DFT results

digallium pentatelluride in I4/m, ε_[100] = +1%, uniaxial by HSE06 hybrid DFT → calculated lowest direct band-gap energy E_dir 1.715 eV; vs measured: Ga2Te5 (I4/m): smallest direct gap = 1.36 eV (film, optical absorption corrected for scattering)
Mg2Cd3S3Se2 in Imm2 by vdW-DF2 → calculated lowest direct band-gap energy E_dir 1.371 eV
K2CaCl4 in I4/mmm, in the unit cell of K2CaBr4 by DFT-LDA → calculated lowest direct band-gap energy E_dir 4.109 eV
zirconium titanate in P-421m, ε_[001] = +1%, uniaxial by RS-DDH → calculated lowest direct band-gap energy E_dir 3.969 eV; vs measured: unstrained ZrTiO4 (alloy, Pbcn): band gap = 3.65 eV (diffuse reflectance at room temperature)
MgLa2TiO6 in R-3 by vdW-DF-cx → calculated lowest direct band-gap energy E_dir 3.433 eV
PdZnC4N4 in P42/mcm, under 3 GPa by DFT (PBEsol) → calculated lowest direct band-gap energy E_dir 3.881 eV
As2STe2 in R-3m by rev-vdW-DF2 → calculated lowest direct band-gap energy E_dir 0.494 eV
CsPbBr3 in P4/mbm, -2% uniaxial strain along [100] by r2SCAN meta-GGA → calculated lowest direct band-gap energy E_dir 2.197 eV
KAlTe2 in P42/m, (001)-plane biaxial strain: +1.5% by SOGGA → calculated lowest direct band-gap energy E_dir 2.268 eV
wurtzite-stannite Cu2HgSiSe4 by EV93 → calculated lowest direct band-gap energy E_dir 0.371 eV
Pb5S2Se2Te in C2/m by HSE06 hybrid DFT → calculated lowest direct band-gap energy E_dir 0.860 eV
ScSiS3 in R-3, in the unit cell of ScSiSe3 by CAM-B3LYP → calculated lowest direct band-gap energy E_dir 5.108 eV